First-principles data

monoclinic copper(I) chromite (CuCrO2) [C2/m], (001) biaxial strain, ε∥ = +1%, ε⊥ = 0 by mBJ -> maximum site-projected spin moment 2.723 μ_B [measured: unstrained CuCrO2 (R-3m): ordered moment = 2.8 μB (single crystal, for Cr, 5 K, neutron diffraction)]
cubic cobalt(II) chromite (CoCr2O4) [F-43m], ε_biax = -2.25% in the (111) plane by SCAN -> maximum site-projected spin moment 2.859 μ_B
rhombohedral V3InO6 [R3], spins antiparallel between neighbouring (10-10) planes by DFT-PBE (remark: doubtful: the run may have ended in a false, metastable or unconverged electronic or spin state) -> maximum site-projected spin moment 0.877 μ_B, relative energy vs. FM start 9.59 meV per V atom
BiFeO2S [P4mm] by HSEsol (remark: not the ground state) -> maximum site-projected spin moment 3.944 μ_B